Q: What does rVV10 give for As4SeS3Br4 (Cm)?
A: The calculated band gap is 1.1 eV.

Task: estimate the HSE06 hybrid DFT result for Ir$_2$Y$_5$(001) surface (C2/c) (7.1 Å film).
Answer: calculated band gap 0.0 eV

Task: estimate the DFT (PBEsol) result for AgLaMgSi$_2$(100) surface (I$\bar{4}$m2) (8.5 Å film).
Answer: calculated band gap 0.0 eV

Task: estimate the BEEF-vdW result for Al$_2$YCaSi$_2$ (C2/m).
Answer: calculated band gap 0.0 eV

Q: What does r2SCAN meta-GGA give for Mo$_5$Ti$_2$Ta$_2$ (Fmm2)?
A: The calculated band gap is 0.0 eV.

Q: What does CAM-B3LYP give for Li$_8$O$_2$Br$_3$Cl (Amm2)?
A: The calculated band gap is 9.3 eV.

Task: estimate the HSE06 hybrid DFT result for Y$_2$S$_2$Te (Immm).
Answer: calculated band gap 2.6 eV

Q: What does HSE12 give for Al$_5$Ag$_4$(100) surface (P$\bar{1}$) (8.1 Å film)?
A: The calculated band gap is 0.0 eV.

Task: estimate the HSE06 hybrid DFT result for Al$_2$RhNb(110) surface (P4/mmm) (10.4 Å film).
Answer: calculated band gap 0.0 eV

Q: What does HSE12s give for La$_2$Mg(001) surface (Cmcm) (5.7 Å film)?
A: The calculated band gap is 0.0 eV.

Q: What does HISS give for Zr$_3$Sc$_2$N$_4$(10$\bar{1}$0) surface (P$\bar{3}$m1) (8.3 Å film)?
A: The calculated band gap is 0.0 eV.

Q: What does HSE06 hybrid DFT give for Al$_2$Au$_2$Zr (P4/nmm)?
A: The calculated band gap is 0.0 eV.

Task: estimate the HSE06 hybrid DFT result for the (11-20) surface of Pb2SnSeTe2 (P3m1) (11.1 Å film).
Answer: calculated band gap 1.0 eV

Task: estimate the HSE06 hybrid DFT result for AlLaGe$_2$(001) surface (Cmcm) (4.7 Å film).
Answer: calculated band gap 0.0 eV

Q: What does HSE06 hybrid DFT give for Sb$_2$Ge$_2$O$_7$ (C2/m)?
A: The calculated band gap is 2.8 eV.

Q: What does HSE06 hybrid DFT give for AlCuIrHf(110) surface (F$\bar{4}$3m) (6.6 Å film)?
A: The calculated band gap is 0.0 eV.

Task: estimate the HISS result for Zn$_2$MgO$_3$(010) surface (Cc) (9.6 Å film).
Answer: calculated band gap 4.3 eV
As measured, Zn2MgO3 (alloy, P63mc) has a band gap of 3.99 eV (film, optical transmission).

Task: estimate the HSE12 result for Pb$_2$SeTe (P4/nmm).
Answer: calculated band gap 1.0 eV
Experimentally, PbSe0.5Te0.5 (alloy, Fm-3m) has a band gap of 0.3 eV (300 K, optical gap).

Q: What does HSE06 hybrid DFT give for SnIn$_2$CdAs$_4$ (I$\bar{4}$2m)?
A: The calculated band gap is 0.3 eV.

Q: What does TM give for In$_4$Rh$_2$IrBa(10$\bar{1}$0) surface (R$\bar{3}$m) (6.5 Å film)?
A: The calculated band gap is 0.0 eV.

Task: estimate the HSE06 hybrid DFT result for Ta$_2$BP(11$\bar{2}$0) surface (P6$_3$/mmc) (6.6 Å film).
Answer: calculated band gap 0.0 eV

Task: estimate the DFT (PBEsol) result for FeYbGe(010) surface (C2/m) (6.1 Å film).
Answer: calculated band gap 0.0 eV

Task: estimate the HSE06 hybrid DFT result for Ga$_2$CuPSe$_2$ (I$\bar{4}$m2).
Answer: calculated band gap 1.3 eV

Q: What does DFT-LDA give for CaBaLi$_2$P$_2$(11$\bar{2}$0) surface (P$\bar{3}$m1) (6.6 Å film)?
A: The calculated band gap is 0.8 eV.